DFT results

ScGa2AlO6 (C2/c, No. 15), fluorine replacing oxygen (next to 1 Al, 1 Ga and 2 Sc), 4.17% F by LDA => calculated widest gap in the density of states around EF 2.955 eV, calculated electronic gap between occupied and empty levels 0.000 eV
Cd5S3Te2 (Cm, No. 8) by HISS => calculated widest gap in the density of states around EF 1.027 eV, calculated electronic gap between occupied and empty levels 1.027 eV [expt.: CdS0.6Te0.4 (alloy): optical gap = 1.54 eV (film, direct allowed transition, Tauc plot)]
3R-silver indium oxide, arsenic replacing indium, 1 in 7 by HSE06 => calculated widest gap in the density of states around EF 1.754 eV, calculated electronic gap between occupied and empty levels 1.754 eV [expt.: undoped AgInO2 (α, delafossite, R-3m): band gap = 1.9 eV]
SrHOBr (C2/m), S substituting for O, 1 in 8 by GW (G0W0@r²SCAN) => calculated widest gap in the density of states around EF 6.234 eV, calculated electronic gap between occupied and empty levels 6.234 eV
Mo2S2SeTe, iodine replacing sulfur (site 1 of 2) in a sheet, 1 in 12 by HSE06 => calculated widest gap in the density of states around EF 1.497 eV, calculated electronic gap between occupied and empty levels 0.000 eV
barium bismuth oxyborate (C2/m, No. 12) by DSH => calculated widest gap in the density of states around EF 5.327 eV, calculated electronic gap between occupied and empty levels 5.327 eV
WMoSSe3, In substituting for W in a sheet, 1 in 6 by HSE06+SOC (remark: doubtful) => calculated widest gap in the density of states around EF 0.871 eV, calculated electronic gap between occupied and empty levels 0.871 eV, M_tot per cell 0.992 Bohr magnetons
La2ScInO6 (P2_1/c, No. 14), lead replacing indium, 1 in 4 by evGW0@r²SCAN (remark: doubtful) => calculated widest gap in the density of states around EF 3.784 eV
In2Ga5P7 (Cm, No. 8), zinc replacing gallium (site 1 of 5), 1 in 10 by r2SCAN => calculated widest gap in the density of states around EF 1.714 eV, calculated electronic gap between occupied and empty levels 0.000 eV
InGa4Al2P7 (R3m, No. 160) by LDA => calculated widest gap in the density of states around EF 1.120 eV, calculated electronic gap between occupied and empty levels 1.120 eV
rock-salt barium monoxide by WC => calculated widest gap in the density of states around EF 1.948 eV, calculated electronic gap between occupied and empty levels 1.948 eV [expt.: band gap = 3.9 eV]
Sn4S6SeTe (Cm) by HSE06 => calculated widest gap in the density of states around EF 0.922 eV, calculated electronic gap between occupied and empty levels 0.922 eV
titanite-type CaAlTaO5, cadmium replacing aluminum, 1 in 4 by B3PW91 => calculated widest gap in the density of states around EF 3.866 eV, calculated electronic gap between occupied and empty levels 1.004 eV, M_tot per cell 1 Bohr magnetons, largest local spin magnetic moment μ_spin 0.297 Bohr magnetons
InAl2NP2 (I-4m2, No. 119), selenium replacing nitrogen, 1 in 5 by HSE06 => calculated widest gap in the density of states around EF 1.093 eV, calculated electronic gap between occupied and empty levels 0.000 eV
stannite CZGS (I-42m, No. 121), chlorine replacing sulfur, 3.12% Cl by PBE0-1/3 => calculated widest gap in the density of states around EF 2.268 eV, calculated electronic gap between occupied and empty levels 2.268 eV, M_tot per cell 1 Bohr magnetons, largest local spin magnetic moment μ_spin 0.244 Bohr magnetons [expt.: undoped Cu2ZnGeS4 (stannite, I-42m): band gap = 2.25 eV (300 K, direct)]
Cs3RbBr4 (I4/mmm, No. 139), neutral rubidium self-interstitial, 32-atom cell by HSE06 => calculated widest gap in the density of states around EF 5.170 eV, calculated electronic gap between occupied and empty levels 0.000 eV
ZnP2O4H4 (Pmma, No. 51), sulfur replacing oxygen (2-fold site), 1 in 16 by HSE06+D3(BJ) (remark: doubtful: the cell isn't fully relaxed) => calculated widest gap in the density of states around EF 4.808 eV, calculated electronic gap between occupied and empty levels 4.808 eV
GeSi8C (Cm, No. 8) by HSE06 => calculated widest gap in the density of states around EF 0.356 eV, calculated electronic gap between occupied and empty levels 0.356 eV
beryllium diphosphide (C2/c, No. 15), gold replacing phosphorus (site 4 of 5), 1 in 32 by DD-RSH-CAM => calculated widest gap in the density of states around EF 1.321 eV, calculated electronic gap between occupied and empty levels 1.321 eV
TiV3O8 (Pm, No. 6) by HISS (remark: doubtful) => calculated widest gap in the density of states around EF 3.555 eV
hexagonal mercury(II) oxide by LDA => calculated widest gap in the density of states around EF 1.466 eV, calculated electronic gap between occupied and empty levels 1.466 eV [expt.: HgO (montroydite, Pnma): band gap = 1.9 eV]
orthorhombic zinc silicon nitride by HSE06 => calculated widest gap in the density of states around EF 4.818 eV, calculated electronic gap between occupied and empty levels 4.818 eV
germanium carbide (P2/m, No. 10), neutral germanium vacancy (site 1 of 2), 32-atom cell by HSE06+D3(BJ) => calculated widest gap in the density of states around EF 0.430 eV, calculated electronic gap between occupied and empty levels 0.430 eV
AgGaTe2 (I-42d) by SOGGA11-X => calculated widest gap in the density of states around EF 2.689 eV, calculated electronic gap between occupied and empty levels 2.689 eV [expt.: band gap = 1.32 eV (chalcopyrite, 300 K)]
rhombohedral double perovskite Ba2BiTaO6, yttrium replacing barium, 1 in 6 by HSE06 => calculated widest gap in the density of states around EF 2.918 eV, calculated electronic gap between occupied and empty levels 0.000 eV [expt.: Ba2BiTaO6 (R-3): band gap = 3.2 eV (film, 40 nm, optical absorption)]
spinel nickel germanate, palladium replacing nickel, 1 in 8 by HSE06 => calculated widest gap in the density of states around EF 2.392 eV, calculated electronic gap between occupied and empty levels 2.392 eV, largest local spin magnetic moment μ_spin 1.724 Bohr magnetons
SrGa4O7 (C2/c, No. 15), phosphorus replacing oxygen (site 1 of 4), 1 in 14 by PBEsol (remark: doubtful: the result may have an error that comes from the set-up or the analysis) => calculated widest gap in the density of states around EF 0.340 eV
ReCl3 (R-3m) by rVV10 => calculated widest gap in the density of states around EF 0.801 eV, calculated electronic gap between occupied and empty levels 0.801 eV
In3Ga4AlSb8 (Pm), neutral In-on-Ga antisite (site 4 of 4), 32-atom cell by HISS+SOC => calculated widest gap in the density of states around EF 0.442 eV, calculated electronic gap between occupied and empty levels 0.442 eV
Cd3Zn2S5 (Cm, No. 8), indium replacing cadmium (site 2 of 3), 1 in 9 by EV93 => calculated widest gap in the density of states around EF 1.678 eV, calculated electronic gap between occupied and empty levels 0.000 eV
Ba3PtO4 (I4/mmm, No. 139) by PBEsol => calculated widest gap in the density of states around EF 1.709 eV, calculated electronic gap between occupied and empty levels 1.709 eV
Hf4S7Se, sheet by HSE06+SOC => calculated widest gap in the density of states around EF 1.696 eV, calculated electronic gap between occupied and empty levels 1.696 eV